{"compound": "(100) CoCuSi2 surface", "space_group": "Pmn2_1", "system": "thickness t = 10.2 Å", "method": "rSCAN", "DOS near E_F (about ±0.2 eV) [states/eV per atom]": 0.435}
{"compound": "Mg2Zn3O5", "space_group": "Imm2", "system": "magnesium-site copper, 1 out of 6", "method": "PBE", "cell spin magnetic moment [Bohr magnetons]": 1, "maximum atom-resolved spin moment [Bohr magnetons]": 0.567}
{"compound": "w-BN", "space_group": "P63mc", "system": "Zn substituting for B, 1 in 24", "method": "HSEsol", "calculated largest energy gap near the Fermi level [eV]": 6.136, "calculated energy gap between occupied and unoccupied states [eV]": 0.000, "experiment": "undoped BN (phase not stated): band gap 6.4 eV (300 K, indirect)"}
{"compound": "TiHfS4", "space_group": "F222", "method": "PBE0", "calculated VBM–CBM gap [eV]": 1.24}
{"compound": "HfSnSe4", "space_group": "C2/m", "system": "isolated sheet, 2-layer", "method": "vdW-DF-C09", "electron affinity (EA) [eV]": 5.33}
{"compound": "HfZrNb2O8", "space_group": "I-42m", "system": "neutral interstitial hafnium, supercell of 24 atoms", "method": "PBEsol", "DOS near E_F (about ±0.4 eV) [states/eV per atom]": 0.244}
{"compound": "(11-20) TiSiC2 surface", "space_group": "P3m1", "system": "thickness t = 6.5 Å", "method": "HSEsol", "electron affinity (EA) [eV]": 3.07}
{"compound": "(10-10) CdI2-type PdTe2 surface", "system": "thickness t = 7.0 Å", "method": "PBEsol", "DOS near E_F (about ±0.2 eV) [states/eV per atom]": 0.268}
{"compound": "L21 LuAu2In", "method": "PBE", "unit-cell edge length a [Å]": 6.934, "experiment": "a = 6.822 Å"}
{"compound": "AuHg3O2", "space_group": "Pmma", "method": "rSCAN", "DOS near E_F (about ±0.4 eV) [states/eV per atom]": 0.321}
{"compound": "L12 PdCu3", "space_group": "Pm-3m", "method": "PBEsol", "DOS near E_F (about ±0.2 eV) [states/eV per atom]": 0.379, "average electron speed at the Fermi level [10⁵ m/s]": 6.948}
{"compound": "(110) BSb surface", "space_group": "F-43m", "system": "thickness t = 7.4 Å", "method": "vdW-DF-cx", "ionization potential (IP) [eV]": 4.87}